First-principles data

- cobalt phosphosulphide (No. 31): mBEEF mean electron mass 0.79 m_e
- FeCo2NiB4 (Pm), Cr substituting for Fe, 1 in 4: SevenNet-l3i5 (machine-learned potential) substitution energy -0.03 eV
- BaPbZr2O6 (No. 8), neutral hydrogen interstitial defect, 30 atoms per supercell: LDA+U calculated widest gap near the Fermi level 2.268 eV, calculated gap between filled and empty levels 0.000 eV
- Sc4C3 (I-43d), As substituting for C, 1 in 12: r2SCAN (remark: doubtful) net spin moment of the cell 0.277 μB, largest spin moment on one atom 0.025 μB
- Zr2TiAl (No. 225): LDA net moment 0.26 μB/atom
- (010) wolframite-type magnesium molybdate surface, slab thickness = 17.1 Å: HSE06 electron affinity 3.69 eV
- Sc2WRh9 (No. 123), substitutional tantalum on the scandium site, 1 in every 8 substituted: HSE06 density of states within about 0.4 eV of the Fermi level 0.540 states/eV per atom
- CaAg5F8 (No. 82): PBEsol lattice constant a 7.022 Å, lattice constant c 7.972 Å
- ordered Hf0.5Zr0.5V2 (No. 216), neutral vacant hafnium site, 24 atoms per supercell, pure elements as reference: AM05 (remark: doubtful: it includes the strain energy of another functional's geometry) defect formation energy 3.51 eV
- (100) trilithium niobate surface (No. 139), slab thickness = 4.1 Å: r2SCAN surface energy 0.50 J/m2
- beta-indium(II) selenide, substitutional aluminum on the selenium site, 1 in every 16 substituted: DD-RSH-CAM (remark: doubtful: the moment doesn't fit the electron count, so bands are partly filled on this k-mesh) net spin moment of the cell 1.5 μB, largest spin moment on one atom 0.179 μB
- HfRh2Zn (No. 225): HSEsol density of states within about 0.4 eV of the Fermi level 0.152 states/eV per atom
- V4C2PS (No. 187): r2SCAN+D3(BJ)-ATM density of states within about 0.4 eV of the Fermi level 0.571 states/eV per atom
- Cs2RbScF6 (Fm-3m), (110) surface, 6.6 Å film: r2SCAN ionization energy 7.27 eV
- (010) Mg5Rh6Te surface (No. 65), slab thickness = 19.7 Å: r2SCAN work function 4.21 eV
- CsCoCl3 (P63/mmc): r2SCAN density of states within about 0.4 eV of the Fermi level 0.154 states/eV per atom, spin polarisation near the Fermi level -92.96 %, largest spin moment on one atom 2.587 μB; vs observed: ordered moment = 3.11 μB (single crystal, for Co, neutron diffraction)